{"compound": "orthorhombic CO2", "space_group": "Cmce, orthorhombic", "system": "at 0.5 GPa", "method": "PBE0", "calculated Eg [eV]": 9.3}
{"compound": "hexagonal RbErS2", "space_group": "P63/mmc, hexagonal", "system": "keeping the CsErS2 lattice", "method": "HISS", "calculated Eg [eV]": 3.7}
{"compound": "Sc2CoIn", "space_group": "P4/mmm", "method": "HISS", "calculated Eg [eV]": 0.0}
{"compound": "triclinic C40H60N2O6", "space_group": "P-1, triclinic", "system": "at 1 GPa", "method": "HSE06+D3(BJ)", "calculated Eg [eV]": 1.7, "experiment": "C40H60N2O6 (P-1): optical gap = 1.91 eV (film, optical absorption)"}
{"compound": "tetragonal Ti2FeIr2PdTl2", "space_group": "P-4m2, tetragonal", "system": "keeping the Ti2FeIr2PdAl2 lattice", "method": "DFT-HSE06", "calculated Eg [eV]": 0.0}
{"compound": "orthorhombic SeO2", "space_group": "Pmc21, orthorhombic", "system": "at 2 GPa", "method": "B1WC", "calculated Eg [eV]": 5.1}
{"compound": "tetragonal Nb3P2", "space_group": "P4/mbm, tetragonal", "system": "keeping the Nb3B2 lattice", "method": "DFT-HSE06", "calculated Eg [eV]": 0.0}
{"compound": "chalcopyrite-type CuPN2", "system": "-1.2% (001) biaxial strain", "method": "DFT-HSE06", "calculated Eg [eV]": 3.4}
{"compound": "tetragonal ZrHg2Sb", "space_group": "I-4m2, tetragonal", "system": "-1.6% (001) biaxial strain", "method": "WC+SOC", "calculated Eg [eV]": 0.0}
{"compound": "Ta6O", "space_group": "C2/m", "system": "at 9 GPa", "method": "DFT-PBEsol", "calculated Eg [eV]": 0.0}
{"compound": "Nb2Re2S5Te3", "space_group": "P3m1", "system": "+1% biaxial strain in the (0001) plane", "method": "BEEF-vdW", "calculated Eg [eV]": 0.0}
{"compound": "rhombohedral KBe2BO3F2", "space_group": "R-3c, rhombohedral", "system": "shear strain of +6.75% between the [11-20] and [0001] directions", "method": "HSE03", "calculated Eg [eV]": 7.9, "experiment": "unstrained KBe2BO3F2 (R32): optical gap = 8.43 eV (UV absorption edge)"}
{"compound": "orthorhombic ordered Ta2.5Nb2.5Mn", "space_group": "Pmm2, orthorhombic", "system": "Pmm2 atomic arrangement with 34% mixed pairs", "method": "OFR2", "calculated Eg [eV]": 0.0}
{"compound": "monoclinic ordered In2.5Ga0.5AlNP3", "space_group": "Cm, monoclinic", "system": "uniaxially strained by +2% along [001]", "method": "DFT-r2SCAN", "calculated Eg [eV]": 0.0}
{"compound": "orthorhombic Y4Sb3S", "space_group": "Pmm2, orthorhombic", "method": "DFT-PBEsol", "calculated Eg [eV]": 0.0}
{"compound": "cubic ordered PbZr0.5Ti0.5O3", "space_group": "Fm-3m, cubic", "method": "DFT-r2SCAN", "calculated Eg [eV]": 2.8}